Simulation summary

According to EAM (force field), delta-Al3Ni2 (space group #164) has a volume of 15.7 Å³/atom.

At the LDA level, ordered GeSe0.5Te0.5 (space group #166) shows a volume of 22.9 Å³/atom.

At the rigid-ion Morse (force field) level, TiGeO4 (space group Pmmm) (-2% uniaxial strain along [100]) shows a volume of 9.8 Å³/atom.

At the GFN1-xTB (tight binding) level, Ag2I3 (space group R-3c) shows a volume of 32.3 Å³/atom.

At the PET-MAD-S 1.6 (machine-learned potential) level, Ag2AuPd (space group #25) shows a volume of 16.8 Å³/atom.

At the PBEsol level, CoLiCs2F6 (space group #166) (+2% (0001) biaxial strain) shows a volume of 16.0 Å³/atom.

According to PBE, SnIn2Bi3Au3 (space group #156) (+3% (0001) biaxial strain) has a volume of 28.0 Å³/atom.

At the LDA level, Cu3Sn (space group Pmmn) shows a volume of 13.5 Å³/atom. Experimentally, Cu3Sn (Pmmn) has a volume of 14.05 Å³/atom (diffraction).

According to MACE-MPA-0 (machine-learned potential), ThCN (space group C2/m) (remark: doubtful) has a volume of 17.2 Å³/atom.

According to PBEsol, Ga5InP3As3 (space group #6) (ε_[100] = -1.5%, uniaxial) has a volume of 22.0 Å³/atom.

At the MACE-MPA-0 (machine-learned potential) level, InGa3Al2P6 (space group P3m1) shows a volume of 21.8 Å³/atom.

According to SevenNet-l3i5 (machine-learned potential), HgPt5P (space group #123) (+1.2% (001) biaxial strain) has a volume of 16.5 Å³/atom.

At the PBE level, Mo2NiB (space group I-4) shows a volume of 11.9 Å³/atom.

According to SevenNet-0+D3(BJ) (machine-learned potential), TaBiCs4F12 (space group #164) (ε_[1-100] = -2%, uniaxial) has a volume of 22.3 Å³/atom.

According to PET-OMat-S (machine-learned potential), InBi (space group F-43m) (+3% biaxial strain in the (110) plane) has a volume of 42.0 Å³/atom. In the lab, unstrained InBi (P4/nmm) shows a volume of 29.88 Å³/atom (diffraction).

At the WC level, Mg3O2Se (space group #164) shows a volume of 12.8 Å³/atom.